Compound; Space group; System; Functional; Remark; Computed E_g^dir [eV]; expt.
WSeTe; P6₃mc; under biaxial strain of +1.5% in the (0001) plane; rev-vdW-DF2; -; 1.206; -
Bi₄PO₄Cl; C2/m; under biaxial strain of -1% in the (001) plane; HSE06@PBE; -; 0.932; -
InAlAsSb; Pmm2; +1% biaxial strain in the (001) plane, other dimensions held; HSE06; -; 0.507; -
Ba₂AgSb; Fm3̄m; under biaxial strain of -1.5% in the (001) plane; PBEsol; doubtful: the gap is so narrow that the bands may be crossed or inverted; 0.598; -
ordered Si₀.₅Ge₂.₅N₄; Pm; -; HSE06@PBE; -; 4.041; -
Pb6S5Se; P-6m2; -; r²SCAN; -; 1.508; -
ZrPb₄Ge₅; I4̄; -; HSE06; -; 0.596; -
monoclinic RbTaO₃; -; +2.4% uniaxial strain parallel to [010]; HSE06@PBE; -; 5.401; -
SrTiO₃; R3m; -; r²SCAN; -; 3.057; SrTiO3 (perovskite, Pm-3m): smallest direct gap 3.75 eV (ellipsometry)
Ga₆PAs₅; Cm; -2.25% (001) biaxial strain, out-of-plane dimension fixed; PBE; -; 0.632; -
α-Si3N4; P31c; -; PBEsol; -; 4.573; optical gap 5.6 eV (powder, diffuse reflectance edge)
ordered SnPtS₂Te₁.₅Se₀.₅; -; 2D slab; PBEsol; doubtful: the gap is so narrow that the bands may be crossed or inverted; 0.102; -